DFT results

| Compound | Space group | Case | expt. | Functional | Result |
|---|---|---|---|---|---|
| TlCoCl3 | P63/mmc | - | a = 6.907, c = 5.981 Å (X-ray powder photographs) | r2SCAN meta-GGA | cell parameter a 6.918 Å; cell length c 5.917 Å |
| chalcostibite CuSbS₂ | - | Ga_Sb, 1 in every 8 substituted | - | r2SCAN meta-GGA | cell parameter a 6.107 Å; lattice constant b 3.788 Å; cell length c 14.48 Å; average nearest-neighbor distance at the 3-coordinate dopant site 2.207 Å; volume change per atom -0.324 % |